DFT results

Compound  Space group  System  Theory  Remark  Volume per atom [A^3/atom]  measured
Ge3Si3N8  P-6  +1.6% biaxial strain in the (11-20) plane  DFT-PBE  -  12  -
trigonal MoSSe  #156  +0.5% (0001) biaxial strain  GFN1-xTB (tight binding)  doubtful: it relaxed to a cell whose proportions differ from the given one's by over 8%  19  -
PtNi3Si4  Pm  -0.8% biaxial strain in the (001) plane  PET-OMat-S (machine-learned potential)  -  13  -
ScAl3O6  R3  +2.4% uniaxial strain along [0001]  DFT-r2SCAN  -  9  -
Ge2ZrSiO6  Amm2  -  SevenNet-l3i5 (machine-learned potential)  -  13  -
orthorhombic Mo2P3F3  #65  at 6 GPa  DFT-r2SCAN  -  19  -
SiO2  P41212  at 5 GPa  PET-OMAD-S+D3(BJ) (machine-learned potential)  -  11  SiO2 (P41212) at ambient pressure: volume = 14.40 Å³/atom (338 K, diffraction)
rhombohedral TaCo3  #166  +1.2% (0001) biaxial strain  DFT-PBEsol  -  12  unstrained TaCo3 (R-3m): volume = 12.21 Å³/atom (diffraction)